First-principles data

Compound  Symmetry  System  experiment  Method  Remark  Result
RbMgCrF6  P312  -  -  rMGGAC  -  calculated energy gap 4.07 eV
AGS  P3m1  +1.5% uniaxial strain parallel to [11-20]  unstrained AgGaS2 (chalcopyrite, I-42d): density = 4.72 g/cm³ (X-ray)  HSE06 hybrid DFT  -  lattice constant a 3.567 Å; c 6.845 Å; mass density 5.262 g/cm^3; mean nearest-neighbor separation 2.418 Å; shortest Ag–neighbor distance in the first coordination shell 2.442 Å; first-shell Ag bond distance (max.) 2.794 Å
K2TiBr4I2  C2/m  -  -  HSE06 hybrid DFT  -  heat of formation -1.53 eV atom⁻¹
ZnLuAlSe4  I-4  at 1 GPa  -  DFT (PBEsol)  -  strong optical absorption onset E$_{onset}$ at 10 μm⁻¹ 2.735 eV; R at 589 nm 30.36 %; n(589 nm) 3.455; k (589 nm) 0.019; n(193 nm) 1.759; k (193 nm) 2.043
In$_4$P$_2$NSb  Pmm2  -  -  PET-OMat-S (machine-learned potential)  -  volume 25.3 A^3/atom
Rb$_2$HgSnSe$_4$  I-42m  -  -  DFT (PBEsol)  -  C$_{13}$ 8.52 GPa; C$_{33}$ 59.96 GPa; C$_{44}$ 7.72 GPa; ν (Hill average) 0.278; isotropic aggregate V$_P$ 2.502 km s⁻¹; transverse sound velocity v$_t$ of the polycrystalline aggregate 1.388 km s⁻¹
cesium hexafluororhenate(IV)  P-3m1  -  -  B3LYP  -  max. atomic spin moment m$_s$ 1.548 Bohr magnetons
DyHgPb  F-43m  -  -  MACE-MPA-0 (machine-learned potential)  -  volume 29.6 A^3/atom
BaMgIn$_3$  I-4m2  at p = 1 GPa  -  HSEsol  -  calculated energy gap 0.00 eV
Ba2LaAcO4Cl2  Amm2  -  -  TASK  doubtful  orientationally averaged effective hole mass (harmonic average) 3.373 m₀
Y$_5$Se$_7$  C2/m  -  -  DFT (PBEsol)  -  DOS within ~0.4 eV of E$_F$ 0.223 states/eV per atom
BaTeH$_6$  C2  -  -  DFT (PBEsol)  -  mass density 4.221 g/cm^3; mean nearest-neighbor separation 2.038 Å; lattice constant a 6.597 Å; b-axis length 7.043 Å; c 4.598 Å; angle β between the conventional lattice vectors a and c 93.75 deg
Si$_2$CN$_4$  Aea2  -  -  WC  -  effective mass of electrons 0.93 m₀
Ti$_2$NbCo$_3$  Amm2  -  -  r2SCAN meta-GGA  -  DOS within ~0.2 eV of E$_F$ 0.942 states/eV per atom; spin polarization ratio near the Fermi energy -27.42 %; max. atomic spin moment m$_s$ 1.616 Bohr magnetons
MgScCuZn  F-43m  -  -  DFT (PBEsol)  -  volume 16.4 A^3/atom
Hf$_2$TaW$_6$  C2/m  -  -  r2SCAN meta-GGA  -  volume 17.0 A^3/atom
Co$_2$Pt  Cm  -  -  BEEF-vdW  -  net spin moment 1.31 μB per atom
La$_2$Ir$_3$CuGa$_4$  P-4m2  (110) in-plane biaxial strain of -2%  -  r2SCAN meta-GGA  -  out-of-plane strain ε$_⊥$ for the (110) orientation 3.986 %
B19 TiPt  Pmma  +4.5% uniaxial strain parallel to [010]  unstrained TiPt (Pm-3m): volume = 16.26 Å³/atom (diffraction)  WC  -  volume 15.5 A^3/atom
1T-palladium diselenide  -  -2.4% uniaxial strain parallel to [0001]  unstrained PdSe2 (Pbca): volume = 21.20 Å³/atom (diffraction)  revTPSS  -  volume 19.6 A^3/atom
selenium  C222$_1$  -  Se (P21/c): volume = 29.81 Å³/atom (299 K, diffraction)  BEEF-vdW  doubtful: it relaxed to a cell whose proportions differ from the given one's by over 8%  volume 37.8 A^3/atom
C$_{10}$H$_{10}$Cl$_6$IN$_2$P  C2/m  -  -  HSE06+D3(BJ)  -  heat of formation -0.21 eV atom⁻¹
Pd$_2$Cd  P6$_3$/mmc  -  -  PET-MAD-S 1.6 (machine-learned potential)  -  VRH shear modulus G 25.66 GPa; Hill-averaged Young's modulus 72.33 GPa; C$_{11}$ 192.9 GPa; C$_{12}$ 133.7 GPa; C$_{13}$ 70.67 GPa; C$_{33}$ 260.2 GPa
ReSn3S2Se6  P3m1, #156  -  -  r²SCAN-L  doubtful: the average over energy may be far from the value at the Fermi level itself, and can even change the other way  DOS within ~0.4 eV of E$_F$ 0.302 states/eV per atom
Hf$_6$WSi  Pm-3  -  -  HSE06 hybrid DFT  -  heat of formation 0.06 eV atom⁻¹
Nb$_3$Mo$_3$PbGe  R3  -  -  vdW-DF3-opt1  -  volume 16.8 A^3/atom
BiGaTe$_3$  R3m  same cell size and shape as BiSbTe$_3$  -  r2SCAN meta-GGA  -  DOS within ~0.2 eV of E$_F$ 0.751 states/eV per atom
Re2Sn3Te10  P-3m1  -  -  rev-vdW-DF2  -  heat of formation 0.11 eV atom⁻¹
C$_7$H$_5$F$_2$NO  P2$_1$  -  -  r²SCAN+D3(BJ)  -  first-shell F bond distance (max.) 1.345 Å
Bi  P63/mmc  -  -  RPA@r²SCAN  doubtful: it includes the strain energy of another functional's geometry  energy relative to the Pnma phase 88.91 meV/atom
Pt2In3  P-3m1  -  -  r2SCAN meta-GGA  -  volume 20.1 A^3/atom
Nb$_3$Ru$_3$Ge$_2$Si  P31m  -  -  r2SCAN meta-GGA  -  DOS within ~0.2 eV of E$_F$ 0.575 states/eV per atom